Simulation summary

| Compound | Space group | measured | Theory | Result |
|---|---|---|---|---|
| Sr3Pd7Sb2 | P2/m | - | r²SCAN | mean Sr Bader volume 19.0 Å3; mean Pd Bader volume 23.8 Å3; mean Sb Bader volume 23.9 Å3 |
| Sc3CoGa3Si2 | P-62m | - | r²SCAN | occupation n_3d per Sc atom 1.9; EF-referenced center of mass of the occupied Sc 3d partial DOS -2.40 eV; occupation n_3d per Co atom 8.0; EF-referenced center of mass of the occupied Co 3d partial DOS -1.78 eV; occupation n_4s per Ga atom 1.1; EF-referenced center of mass of the occupied Ga 4s partial DOS -7.44 eV |
| BiCuS2 | Pm | - | r²SCAN | Vzz(Bi) -34.9 ×10²¹ V/m²; EFG asymmetry (Bi) 0.11; Bi NQCC (absolute value) 356 MHz; maximum bismuth nuclear quadrupole resonance (NQR) frequency 59.2 MHz; Vzz(Cu) 2.26 ×10²¹ V/m²; EFG asymmetry (Cu) 0.98 |
| Ru2RhPt | Pmma | - | r²SCAN | Ru 4d projected DOS at the Fermi level (states/eV per Ru atom) 1.05; Rh 4d projected DOS at the Fermi level (states/eV per Rh atom) 1.12; Pt 5d projected DOS at the Fermi level (states/eV per Pt atom) 0.72 |
| La5Pb4 | Pnma | formation enthalpy = -622 kJ/mol (give or take 0.022, at 300 K, by direct isoperibol calorimetry) | r²SCAN | formation enthalpy -0.84 eV atom⁻¹ |
| Rb2AgBrF8 | Immm | - | r²SCAN | VB1–VB2 splitting 0.95 eV |
| V5Ru6Zn | Immm | - | r²SCAN | atomic volume 13.3 Å³ per atom |
| MoNiP | Pnma | - | r²SCAN | DOS at EF 0.70 per eV per atom |
| CaLaPd | P21/c | - | r²SCAN | bandwidth of hyperbolic dispersion 0.00 eV; average interband ε₂ between 800 and 2500 nm 31 |
| Zr5Mn4Fe | P4/mmm | - | r²SCAN | formation enthalpy -0.01 eV atom⁻¹ |
| Y3BSe6 | Cmc21 | - | HSE06 | calculated Eg (direct) 2.42 eV; calculated band-gap energy (incl. SOC) 2.28 eV |
| Fe4CoAl | P4/mmm | - | r²SCAN | colour parameter L* 78; CIELAB red-green coordinate a* 0.00; colour coordinate b* 2; CIELAB chroma C* 2 |
| NpPN | Cmcm | - | r²SCAN | net spin moment 0.00 Bohr magnetons per atom |
| AgHg2InS4 | I-42m | - | r2SCAN + SOC | magnitude of the valence-band spin splitting 8 meV; spin-splitting parameter α of the valence band 0.26 eV Å; spin splitting ΔCB 0.00 meV; k-linear conduction-band spin-splitting coefficient 0.22 eV Å |
| Li2LaIrH8 | P-3 | - | HSE06 | calculated VBM–CBM gap 2.95 eV |
| Pa2VF11 | C2/c | - | r²SCAN | Vzz(V) -2.46 ×10²¹ V/m²; EFG asymmetry (V) 0.13; V NQCC (absolute value) 3.10 MHz; maximum vanadium nuclear quadrupole resonance (NQR) frequency 0.663 MHz |
| K2SeO4 | Fddd | - | r2SCAN shifted to the HSE06 gap | absorption threshold for vertical transitions at α = 1 μm⁻¹ 6.78 eV; calculated blueshift of the absorption onset from the bandgap 0.93 eV; absorption threshold for vertical transitions at α = 10 μm⁻¹ 7.11 eV; α_direct at λ = 589 nm 0.00 per μm; ideal solar cell efficiency for a 0.5 μm thick absorber with direct absorption only 0.0 % |
| Sr3Ga3Ge2NbO14 | P321 | - | r²SCAN | density of states effective mass for electrons 1.0 m_e; effective density of states in the conduction band at 300 K 2.5e+19 per cm³; energy difference between the first and second conduction bands 0.51 eV; effective mass of holes 5.1 m_e; effective hole mass for density of states calculations 9.7 m_e; effective valence band density of states (300 K) 7.6e+20 per cm³ |
| Sc4BBr5 | C2/m | - | r²SCAN | DOS at EF 0.44 per eV per atom |
| TlFeO3 | Pnma | - | r2SCAN+U | occupation n_6s per Tl atom 0.8; band center ε_6s − E_VBM of occupied Tl states -5.56 eV; occupation n_6p per Tl atom 0.7; band center ε_6p − E_VBM of occupied Tl states -3.35 eV; occupation n_3d per Fe atom 5.6; band center ε_3d − E_VBM of occupied Fe states -5.65 eV |
| Ru2HfGa | Fm-3m | - | r²SCAN | Fermi-level DOS including spin-orbit effects 0.90 per eV per atom |
| BaIrAgGe | P4/nmm | - | r²SCAN | absorption cross section per unit volume of a small sphere in water from 400 to 700 nm 22 μm²/μm³; absorption cross section per unit volume of a small sphere in water from 700 to 1350 nm 7.1 μm²/μm³ |
| BaPdGa | P213 | - | r²SCAN | occupation n_4p per Ga atom 2.5; EF-referenced center of mass of the occupied Ga 4p partial DOS -1.89 eV |
| Cs2K3NiAs2 | P63/mmc | - | r2SCAN+rVV10 | mean Cs Bader volume 43.8 Å3; mean K Bader volume 24.7 Å3; mean Ni Bader volume 27.8 Å3; mean As Bader volume 48.4 Å3 |
| Cs3Pb2PaTe6 | C2/m | - | r2SCAN+rVV10 | Pa–Te nearest-neighbor distance 3.02 Å; Pb–Te nearest-neighbor distance 3.25 Å; Cs–Te nearest-neighbor distance 3.75 Å |
| TiRh2Cu | P4/mmm | - | r²SCAN | unscreened Drude plasma energy 4.10 eV; unscreened plasma energy (minimum over polarisation directions) 3.36 eV; position of the lowest plasmon resonance 9.68 eV; solar absorptance of an opaque sample 38 %; visible light transmittance of a 10 nm film 8 %; bandwidth of hyperbolic dispersion 0.00 eV |
| Rb3Np2ZrSe6 | C2/m | - | r2SCAN+rVV10 | Np 6d projected DOS at the Fermi level (states/eV per Np atom) 0.23; Np 5f projected DOS at the Fermi level (states/eV per Np atom) 0.22; Zr 4d projected DOS at the Fermi level (states/eV per Zr atom) 1.62; Se 4p projected DOS at the Fermi level (states/eV per Se atom) 0.049 |
| La2SnTe | C2/c | - | r2SCAN+rVV10 | mean La Bader volume 25.1 Å3; mean Sn Bader volume 45.3 Å3; mean Te Bader volume 43.9 Å3 |
| BaRu3Ge6 | Cmcm | - | r²SCAN | Vzz(Ba) 5.07 ×10²¹ V/m²; EFG asymmetry (Ba) 0.28; Ba NQCC (absolute value) 28.9 MHz; maximum barium nuclear quadrupole resonance (NQR) frequency 14.6 MHz |
| Ba3Mn2O6 | I4/mmm | - | r2SCAN+U | Pugh's ratio B/G 2.01; speed of sound (longitudinal) 5.34 km s⁻¹; S-wave velocity VS 2.92 km s⁻¹; average sound velocity 3.26 km s⁻¹; Debye characteristic temperature 390 K; minimum phonon thermal conductivity 1.0 W m-1 K-1 |
| La4BiSb2Se | P2/m | - | r2SCAN+rVV10 | EF-referenced center of mass of the occupied Se 4p partial DOS -4.04 eV |
| LaCo2SnSb | P4/nmm | - | r²SCAN | occupation n_5p per Sb atom 3.6; EF-referenced center of mass of the occupied Sb 5p partial DOS -3.61 eV |